DFT results

Within DFT (r2SCAN), Ir substituting for Rh (next to 1 Au and 6 La) in AuCoLa6Rh2 [R3] (1 out of 8) is found to have a lattice parameter a of 7.182 Å, a c of 19.96 Å, an average distance from the dopant site to its 7 nearest neighbors of 2.945 Å and a relative change in mean atomic volume of 0.262 %. Within DFT (r2SCAN), Sn substituting for As in Rb5AgAs2 [R-3m] (1 in 8) is found to have a lattice parameter a of 6.022 Å, a c of 28.48 Å, a mean distance between the dopant and the closest atom of 2.697 Å and a relative change in mean atomic volume of 2.773 %. Within DFT (r2SCAN), Zr substituting for Y in Ge2O8TaY [I-4m2] (1 out of 4) is found to have a lattice parameter a of 6.744 Å, a c of 6.239 Å, an average distance from the dopant site to its 8 nearest neighbors of 2.203 Å and a relative change in mean atomic volume of -0.639 %. Within hybrid DFT (HSE06), Te substituting for Se in Bi2O2Se [I4/mmm] (7.69% Te doping) is found to have a lattice parameter a of 3.884 Å, a c of 12.28 Å, an average distance from the dopant site to its 20 nearest neighbors of 3.570 Å and a relative change in mean atomic volume of 0.766 %. Within DFT (r2SCAN), Bi substituting for Cd (next to 1 Se and 3 Te) in ordered CdSe0.5Te0.5 [P3m1] (1 out of 16) is found to have a lattice parameter a of 4.490 Å, a c of 14.91 Å, an average distance from the dopant site to its 4 nearest neighbors of 3.025 Å and a relative change in mean atomic volume of 1.740 %. TlTaSe3 [Pnma] was studied in hybrid DFT (HSE06), where its lattice parameter a equals 9.818 Å, its cell parameter along the b axis equals 3.656 Å, its c equals 15.16 Å, its theoretical density equals 7.592 g/cm3, its average distance from each atom to its closest neighbor equals 2.615 Å and its shortest nearest-neighbor distance equals 2.369 Å. Measurements on it find a = 9.554, b = 3.624, c = 14.727 Å (on the paper's own axes). Zn substituting for Al (site 3 of 3) in Al3As4B3Sb2 [P3m1] (16.7% Zn doping) was studied in DFT (PBEsol), where its lattice parameter a equals 3.745 Å, its c equals 19.33 Å, its average distance from the dopant site to its 4 nearest neighbors equals 2.394 Å and its relative change in mean atomic volume equals -0.794 %. Within hybrid DFT (HSE06), I substituting for Br in BrO4Y3 [Cmcm] (1 out of 4) is found to have a lattice parameter a of 4.076 Å, a cell parameter along the b axis of 11.74 Å, a c of 11.60 Å, an average distance from the dopant site to its 24 nearest neighbors of 3.616 Å and a relative change in mean atomic volume of 0.800 %. Within DFT (r2SCAN), Sn substituting for Bi in BiTi2 [I4/mmm] (1 out of 10) is found to have a lattice parameter a of 4.117 Å, a c of 14.35 Å, an average distance from the dopant site to its 9 nearest neighbors of 2.859 Å and a relative change in mean atomic volume of -0.903 %. AgGaLaSc [F-43m] was studied in DFT (r2SCAN), where its lattice parameter a equals 7.241 Å, its theoretical density equals 6.323 g/cm3, its average distance from each atom to its closest neighbor equals 3.136 Å and its shortest nearest-neighbor distance equals 3.136 Å. Within DFT (r2SCAN), F substituting for O (site 1 of 3) in Ca2Co3O8 [C2/m] (1 out of 16) is found to have a lattice parameter a of 10.85 Å, a cell parameter along the b axis of 5.767 Å, a c of 4.888 Å, an average distance from the dopant site to its 3 nearest neighbors of 2.055 Å and a relative change in mean atomic volume of 0.577 %. Within DFT (r2SCAN), C8Hf3NbTa4 [P2/m] is found to have a lattice parameter a of 6.408 Å, a cell parameter along the b axis of 3.198 Å and a c of 9.046 Å.